With PBE+D3, we obtain for the ordered In0.6Al0.4As(100) surface in Imm2 (slab thickness = 6.3 Å) a theoretical electronic band gap of 0.5 eV.
Calculations on rock-salt HgS in Fm-3m with DFT (PBE) yield a theoretical electronic band gap of 0.0 eV. As measured, HgS (P3221) has a band gap of 2.0 eV.